{"formula": "GeS (germanium(II) sulfide)", "sg": "R3m", "case": "-2% biaxial strain parallel to (0001)", "xc": "DFT (LDA)", "calculated direct gap E_g,dir [eV]": 0.617, "experiment": "unstrained GeS (Pnma): smallest direct gap 1.59 eV (single crystal, 295 K, photoreflectance)"}
{"formula": "CaTiO3", "sg": "Amm2", "xc": "AM05", "calculated direct gap E_g,dir [eV]": 2.772, "experiment": "CaTiO3 (orthorhombic perovskite, Pnma): smallest direct gap 3.5 eV (Gamma-Gamma, approximate)"}
{"formula": "Ag2S (disilver sulfide)", "sg": "Cmcm", "case": "-2.4% biaxial strain parallel to (100)", "xc": "PBE0", "calculated direct gap E_g,dir [eV]": 2.421, "experiment": "unstrained Ag2S (P21/c): band gap 0.9 eV (300 K)"}
{"formula": "tetragonal perovskite lead(II) titanate", "case": "-1.6% biaxial strain parallel to (001)", "xc": "GW (G₀W₀@PBE)", "calculated direct gap E_g,dir [eV]": 4.274}
{"formula": "La2ScAlO6", "sg": "I4/m", "case": "+1.6% biaxial strain in the (001) plane, other dimensions held", "xc": "DFT-PBEsol", "calculated direct gap E_g,dir [eV]": 3.554}
{"formula": "GeTi3O8", "sg": "C2", "xc": "DFT-PBEsol", "calculated direct gap E_g,dir [eV]": 3.557}
{"formula": "calcite-type aluminium orthoborate", "sg": "R-3c", "xc": "DFT-PBEsol", "calculated direct gap E_g,dir [eV]": 5.881}
{"formula": "Pb2SnTiO6", "sg": "P4mm", "case": "-1% biaxial strain parallel to (001)", "xc": "DFT-PBE", "calculated direct gap E_g,dir [eV]": 2.250}